Calculated properties

Pd8Pt (I4/mmm); r2SCAN; unit-cell edge length a 8.305 Å; unit-cell edge length c 3.915 Å; density 12.87 g cm⁻³; average distance from each atom to its closest neighbor 2.767 Å
Ta2Te3 (C2/m), ε_biax = +0.5% in the (001) plane; rev-vdW-DF2; V/N 26.5 Å³/atom [experiment: unstrained Ta2Te3 (C2/m): volume = 25.83 Å³/atom (diffraction)]
Fe2MnSiGe (Pm); r2SCAN; mean density of states in a window of roughly ±0.4 eV centred on EF 0.592 states/eV per atom; spin polarisation near the Fermi level -30.36 %; maximum spin magnetic moment on a single atom 3.406 Bohr magnetons; energy relative to the P2/m ordering -0.424 meV per atom
LaAu2InO4 (C2/m); SevenNet-l3i5 (machine-learned potential); shear modulus (VRH average) 21.30 GPa; VRH-averaged elastic modulus E 59.63 GPa; ν (Hill average) 0.400; longitudinal sound speed in the polycrystalline material 3.916 km s⁻¹; polycrystalline shear wave velocity 1.598 km s⁻¹; ΘD (elastic) 206.6 K
NiO2 (Fm-3m); LDA; V/N 8.1 Å³/atom
Ni6CuGe (P-6m2); MACE-MPA-0 (machine-learned potential); compression modulus 173 GPa
NaLaTi2O6 (R3); SevenNet-0+D3(BJ) (machine-learned potential) (remark: without LO-TO splitting); maximum zone-center phonon frequency (no LO-TO splitting) 799 1/cm
Co4RuNi (P-6m2); PBEsol; magnetic moment 1.08 Bohr magnetons per atom
CuFeTi2 (P4/mmm); HSE06; compression modulus 172 GPa
CaTlSbBr6 (P312); vdW-DF3-opt2; formation enthalpy -1.40 eV per atom
Li2AgF3 (P-3m1), at 1.5 GPa; EV93; absorption edge at α = 10 μm⁻¹ 4.164 eV; reflectivity at 589 nm 7.103 %; refractive index at a wavelength of 589 nm 1.727; extinction coefficient k at 589 nm 0.000; refractive index at a wavelength of 193 nm 1.563; extinction coefficient k at 193 nm 0.664
SmCo3B2 (P6/mmm); PBEsol; unit-cell edge length a 5.048 Å; unit-cell edge length c 2.892 Å; density 9.075 g cm⁻³; average distance from each atom to its closest neighbor 2.193 Å [experiment: a = 5.079, c = 3.031 Å (diffraction)]
Zn3CdMg3O7 (R3m); HSE06; theoretical Eg^dir 2.089 eV
Rb2GeH5F (I4mm); PBEsol (remark: doubtful: two programs disagree under PBEsol; without LO-TO splitting); maximum zone-center phonon frequency (no LO-TO splitting) 1692 1/cm
Cr3C2 (Cmcm), +1.2% uniaxial strain along [010]; HSE12; V/N 8.5 Å³/atom [experiment: unstrained Cr3C2 (Pnma): volume = 9.02 Å³/atom (diffraction)]
NdLiSe2 (R-3m); PBEsol; V/N 23.4 Å³/atom